Computed values

TaNb7N8 in Fmm2 by MACE-MPA-0 (machine-learned potential) -> incompressibility 407 GPa
Pd2InSn in P4/mmm by WC (remark: doubtful) -> mean density of states in a window of roughly ±0.2 eV centred on EF 0.323 states/eV per atom
ε-iron by EAM (force field) -> elastic constant C44 29.86 GPa
Y2InVO7 in Cm by DFT-PBEsol (remark: doubtful) -> direction-averaged hole mass mh (harmonic mean) 3.594 m_e
FePI in Pmn2_1 by DFT-PBEsol -> lattice parameter a 3.543 angstrom, c 5.860 angstrom, density ρ 6.697 g/cm3, average nearest-neighbor distance ⟨dNN⟩ 2.352 angstrom
CoNi in Pm-3m by DFT-PBEsol -> calculated band-gap energy 0.00 eV
HfZrNbN3 in P3m1 by DFT (r2SCAN) -> mean density of states in a window of roughly ±0.2 eV centred on EF 0.345 states/eV per atom
ScB2N3 in Amm2 by hybrid DFT (HSE06) -> calculated minimum direct energy gap 1.950 eV
Nb2O5 (niobium pentoxide) in C2/m by DFT-PBEsol -> mean atomic volume 17.3 Å³ per atom [lab value: Nb2O5 (C2/c): volume 11.91 Å³/atom (diffraction)]
monoclinic magnesium tungstate, +0.8% (100) biaxial strain by DFT-PBEsol -> lowest zone-center optical phonon frequency (negative if imaginary) 98.48 cm-1, average ε∞ 4.429, mean long-wavelength refractive index 2.105 [lab value: unstrained MgWO4 (P2/c): refractive index 2.2027 (at 633 nm, greatest principal value, prism coupler)]
AgCu3InBi in P-6m2 by DFT-PBE -> lattice parameter a 4.676 angstrom, c 5.869 angstrom, density ρ 9.300 g/cm3, average nearest-neighbor distance ⟨dNN⟩ 2.656 angstrom
InNbC2 in P6_3mc by PET-OMat-S+D3(BJ) (machine-learned potential) -> incompressibility 143 GPa
HgMg3S2Te2 in P3m1 by DFT-PBEsol -> average electron effective mass 0.12 m_e
WMoS4 in Pm, -1% (001) biaxial strain by PBE+D3(BJ) -> direction-averaged hole mass mh (harmonic mean) 0.717 m_e, total energy per atom referenced to zero strain 3.389 meV per atom, mean in-plane stress (negative in compression) -3.024 GPa
Ag5CoO4 in Pmn2_1 by DFT (r2SCAN) -> maximum site-projected spin moment 2.850 μ_B
rutile (titanium dioxide) by DFT-PBEsol -> direction-averaged hole mass mh (harmonic mean) 2.947 m_e [lab value: TiO2 (anatase, I41/amd): hole mass 0.8 m_e (298 K)]
SiC7 in P-43m by DFT (LDA) -> VRH Poisson's ratio 0.122, estimated Vickers hardness (empirical correlation) 55.24 GPa, polycrystalline P-wave velocity 15.59 km/s, transverse elastic wave velocity in the polycrystal 10.23 km/s, elastic Debye temperature θD 1773 K
zinc-blende InP in F-43m by DFT (r2SCAN) -> mean atomic volume 25.7 Å³ per atom [lab value: volume 25.41 Å³/atom (diffraction)]
MgZnO2 in I4_1/amd by optB88-vdW -> mean atomic volume 9.8 Å³ per atom
ScMn2Sb2 in P-3m1 by PET-OMat-S (machine-learned potential) -> elastic constant C44 11.46 GPa, VRH Poisson's ratio 0.319, polycrystalline P-wave velocity 3.135 km/s, transverse elastic wave velocity in the polycrystal 1.615 km/s, elastic Debye temperature θD 190.5 K
YAu2Tl in Fm-3m by WC -> mean density of states in a window of roughly ±0.2 eV centred on EF 0.451 states/eV per atom, average electron speed at the Fermi level 8.456 10⁵ m/s
SrCaFe2O4 in I4/mmm by SevenNet-0 (machine-learned potential) (remark: without LO-TO splitting) -> top zone-centre optical mode 435 cm-1
TaRuCoAl in P4mm, +1.5% (001) biaxial strain by PET-OMAD-S (machine-learned potential) -> mean atomic volume 13.9 Å³ per atom
Na3BiSe3 in P213, at 0.5 GPa by DFT-PBE -> mean atomic volume 25.7 Å³ per atom
InGaSe2, 2D slab, biaxially strained in plane by +1.2% by HSE06@PBE (remark: doubtful) -> E_vac − E_VBM 6.41 eV
TaNbP2 in Imm2, -0.5% uniaxial strain along [010] by DFT-PBEsol -> lattice parameter a 3.312 angstrom, length of lattice vector b 3.304 angstrom, c 11.31 angstrom, density ρ 9.008 g/cm3, average nearest-neighbor distance ⟨dNN⟩ 2.512 angstrom, shortest P–neighbor distance in the first coordination shell 2.512 angstrom
TlInClBr in P4mm by DFT-PBEsol -> direction-averaged hole mass mh (harmonic mean) 0.421 m_e
MgZn7Te8 in Pm by DFT-PBEsol -> mean distance d_avg of the 4 nearest atoms from the Te site 2.651 angstrom
VSe (vanadium monoselenide) in Cmcm, at 2 gigapascals by DFT (LDA) -> net magnetization 0.00 μB/atom
SnZnPF in P4/mmm by DFT-PBEsol (remark: without LO-TO splitting) -> top zone-centre optical mode 369 cm-1
CoPt in P4/mmm, with the lattice vectors of PdPt by DFT-PBE -> net magnetization 1.19 μB/atom [lab value: unstrained CoPt (P4/mmm): net moment 1.2 μB/atom]
YTaO4 (yttrium tantalate) in I-4m2 by DFT-PBE -> direction-averaged hole mass mh (harmonic mean) 2.881 m_e